First-principles data

* BiHf2 (I4/mmm): PET-MAD-S 1.6 (machine-learned potential) ΔHf -0.15 eV/atom
* Ge2Rh4Zn (P4/mmm): DFT (PBEsol) (remark: without LO-TO splitting) highest-frequency Γ mode without LO–TO splitting 277 1/cm
* CrLa2MoO8 (C2): DFT (PBEsol) total magnetic moment per atom 0.17 μB/atom
* PbRuTeO6 (P312): DFT (r2SCAN) lowest zone-centre optic mode frequency (negative when imaginary) 73.03 1/cm
* CsScTe2 (P6_3/mmc): BEEF-vdW mh* (harmonic average over directions) 0.384 m0, G_Hill 16.06 GPa, E_Hill 40.17 GPa, c11 45.79 GPa, c12 16.89 GPa
* As2AuCoPd2 (P-4m2): PET-OMat-S (machine-learned potential) volume 16.0 Å3/atom
* NiSi (I4_1/amd): DFT (PBEsol) ρ 6.535 g/cm^3, average distance from each atom to its closest neighbor 2.436 Å, unit-cell edge length a 3.445 Å, length of lattice vector c 7.433 Å, avg. NN distance at the Si site (12 neighbors) 2.501 Å; vs experiment: NiSi (orthorhombic, Pnma): density = 5.92 g/cm³ (theoretical density)
* wolframite-type MgO4W, (001) biaxial strain, ε = -0.8%: DFT (r2SCAN) (remark: without LO-TO splitting) highest-frequency Γ mode without LO–TO splitting 929 1/cm; vs experiment: unstrained MgO4W (wolframite, P2/c): highest zone-centre phonon = 916.8 cm⁻¹ (298 K, highest Raman-active mode, Ag; infrared modes not listed, Raman spectroscopy)
* ordered Mg0.25Cd0.75S (P-43m): DFT (LDA) ΔHf -0.90 eV/atom
* Cs2F6MnV (Fm-3m): hybrid DFT (HSE06) largest local magnetic moment (spin contribution) 4.516 μ_B
* CaNbNO2 (P4mm): hybrid DFT (HSE06) ρ 4.354 g/cm^3, average distance from each atom to its closest neighbor 1.996 Å, unit-cell edge length a 3.813 Å, length of lattice vector c 4.696 Å, avg. NN distance at the Ca site (12 neighbors) 2.887 Å
* Cd2GaNaSe4 (Pmn2_1): DFT (r2SCAN) electron effective mass m* 0.16 m0
* Ca2Pd3Zn (R-3m): MACE-MPA-0 (machine-learned potential) volume 19.3 Å3/atom
* CuGa2LiS2Se2 (C2), (010) biaxial strain, ε = +2.4%: DFT (r2SCAN) total energy per atom referenced to zero strain 5.024 meV/atom, average in-plane stress (tensile positive) 1.567 GPa
* Cs3Hg2Rb3Te3Zn (Imm2): r²SCAN+D3(BJ)-ATM (remark: doubtful: it includes the strain energy of another functional's geometry) ΔHf -0.82 eV/atom
* 2H-MoTe2, at a pressure of 1 GPa: HSE03 calculated smallest valence-to-conduction band gap at the same k-point 1.290 eV; vs experiment: MoTe2 (P63/mmc) at ambient pressure: smallest direct gap = 1.06 eV (spectroscopic ellipsometry)
* AlB4N5 (Imm2), (001) biaxial strain, ε = +1%: DFT (r2SCAN) volume 6.8 Å3/atom
* C6HfTa2W3 (P4mm), constrained to the HfTa2Nb3C6 lattice: HSE03+SOC calculated band gap 0.00 eV
* Al3AsInP3 (P3m1), constrained to the InGa3P3As lattice: HISS calculated band gap 2.41 eV
* ZrAuAl (Cmcm): optB88-vdW calculated band gap 0.00 eV
* GaSn3Sr (I4mm): DFT (r2SCAN) lowest zone-centre optic mode frequency (negative when imaginary) 45.36 1/cm
* AgCu2Mo (P4/mmm): MACE-MPA-0 (machine-learned potential) volume 14.4 Å3/atom
* K3H2F (Immm), at 4.5 GPa: r²SCAN+D3(BJ) calculated band gap 4.45 eV
* In2CO (I-42d): SevenNet-0 (machine-learned potential) bulk modulus K 104 GPa
* BrCl3LiRbTl2 (Pm): EV93 (remark: doubtful) mh* (harmonic average over directions) 1.907 m0
* Ta3AlC (Cmcm): DFT (PBEsol) ΔHf -0.48 eV/atom
* ordered HgS0.4Se0.6 (I-4m2): HISS calculated smallest valence-to-conduction band gap at the same k-point 0.335 eV
* VCu (Pmma): DFT (r2SCAN) ΔHf 0.11 eV/atom
* Al2S2IBr (Cm): r²SCAN+D3(BJ) volume 28.4 Å3/atom
* Ga5PdSc3 (P-62m): DFT (LDA) ΔHf -0.80 eV/atom
* Hf3MnO (Pm-3m): PBEsol+SOC calculated band gap 0.00 eV
* AlBeCuSe3 (Cm): DFT (r2SCAN) θD from the mean sound velocity 346.1 K